Calculations on Ga3Ni20B6 in Fm-3m with r²SCAN yield an atomic volume of 9.7 A^3/atom. With r²SCAN, with faces that a learned potential relaxed and DFT didn't, we obtain for Ni3Gd2 in Cmce an E_form of a 5 nm particle from MLFF-relaxed slabs not re-relaxed in DFT of -0.108 eV/atom. With HSE06, we obtain for Zn3BeS4 in I-42m a calculated E_gap of 4.05 eV. Calculations on MoAl2O6 in P42/mnm with HSE06 (on a learned potential's structures, which DFT didn't relax again where its forces were small, with any size correction from that potential's own relaxations, and in HSE06's lattice) yield an Em(V_O) for 3D percolation (HSE06) of 1.63 eV. In the lab, Mg2P2Se6 (R-3) shows a volume of 23.91 Å³/atom (diffraction). Calculations on Mg2P2Se6 in C2/m with r²SCAN+rVV10 yield an atomic volume of 24.1 A^3/atom. Calculations on the (010) face of AlGaBaS4 in Fddd with r²SCAN+rVV10 yield a surface energy of 0.62 J m⁻². Calculations on NbNdO4 in C2/c with HSE06 (remark: 4f levels left out) yield a calculated minimum direct band gap of 5.36 eV and a calculated SOC-corrected band gap of 5.28 eV. With HSE06, we obtain for GdAg3Te3 in R-3 a calculated E_gap of 1.78 eV. With BEEF-vdW, on RPBE's structures, we obtain for the (31-2) face of HfSc4N5 in C2/m (slab: large) an E_ads(H) from BEEF-vdW of 0.15 eV. Calculations on Ca6MnO7(OH) in I4mm with r²SCAN yield an atomic volume of 13.1 A^3/atom. With HSE06, we obtain for Bi4O4Se3 in Amm2 a magnetic moment of 0.00 μB per atom. With r²SCAN+rVV10, we obtain for Hg5Te4Se in I-4 an atomic volume of 33.5 A^3/atom. Calculations on RuZnO4 in P21/c with r²SCAN yield a maximum atomic magnetic moment μ_max of 0.78 Bohr magnetons, a saturation magnetic polarisation Js of 0.00 T, an abs(P(EF)) of 0.00 % and an energetic preference for ferromagnetism over the lowest-lying alternative ordering of -55 meV per magnetic atom. Calculations on Al2GeTe in P-3m1 with r²SCAN+rVV10 yield a heat of formation of -0.14 eV/atom. Calculations on the (111) face of InCo6Sc12 in Im-3 with r²SCAN yield a vacuum work function of 3.80 eV. When SnZnCu2S4 (I-4) is measured, the ionisation energy is 5.28 eV (single crystal, XPS). With HSE06, as a correction to r²SCAN+rVV10, we obtain for the (010) face of wurtz-kesterite SnZnCu2S4 an ionisation potential at the HSE06 level of 5.76 eV and an electron affinity χ of the lowest-energy surface calculated with HSE06 of 4.39 eV.